Formula; Space group; System; experimental value; Method; Remark; Result
GeHf2O8Si; I-4, tetragonal; -; -; DFT (PBE); -; computed bandgap energy 4.49 eV
cubic Na3Sb; -; -; Na3Sb (hexagonal, Na3As type, P63/mmc): band gap = 1.1 eV (n-type); HSE06@PBE; -; computed smallest valence-to-conduction band gap at the same k-point 1.106 eV
Hg3Cd3SeTe5; P3m1; -; -; Stillinger-Weber (force field); -; lowest zone-centre optic mode frequency (negative when imaginary) 21.69 cm-1
As2In4NP; Cm, monoclinic; -; -; DFT (PBE); -; "theoretical density 5.447 g/cm^3; mean nearest-neighbour distance 2.416 Å; lattice parameter a 13.52 Å; unit-cell parameter b 8.203 Å; c 9.843 Å; lattice angle β of the conventional cell 133.1 °"
VFe3N; P4/mmm; -1.5% biaxial strain in the (110) plane, other dimensions held; -; DFT (LDA); doubtful; "total energy per atom referenced to zero strain 9.762 meV per atom; ⟨σ_∥⟩ (tension positive) -10.78 GPa"
AuKO2; Cmcm, orthorhombic; -2% [001] uniaxial strain; unstrained AuKO2 (Pmmm): volume = 15.75 Å³/atom (diffraction); DFT (PBE); -; average volume per atom 20.4 Å³ per atom
AgCu2Sn; Fm-3m, cubic; biaxially strained by +4.5% in the (111) plane; -; LDA (VWN); doubtful; average Fermi velocity 10.14 10⁵ m/s
Ge3N8Si3; C2, monoclinic; -; -; PET-OMat-S (machine-learned potential); -; "arithmetic mean of the Voigt and Reuss shear moduli 127.4 GPa; polycrystalline Young's modulus (Hill) 319.3 GPa"
La2O3; P6/mmm, hexagonal; initial structure: P321; La2O3 (P-3m1): highest zone-centre phonon = 408 cm⁻¹ (single crystal, Raman spectroscopy); DFT (PBEsol); without LO-TO splitting; highest-frequency Γ mode without LO–TO splitting 567 cm-1
B2 RuZr; Pm-3m, cubic; biaxially strained by +1.2% in the (001) plane; -; DFT (PBEsol); without LO-TO splitting; highest-frequency Γ mode without LO–TO splitting 183 cm-1
Br3Cl3Sb2; Pm, monoclinic; -; -; PBE+D3(BJ); -; average volume per atom 33.1 Å³ per atom
NaO; P-62m, hexagonal; biaxially strained by -2.4% in the (11-20) plane; -; RPBE+D3; -; computed smallest valence-to-conduction band gap at the same k-point 2.502 eV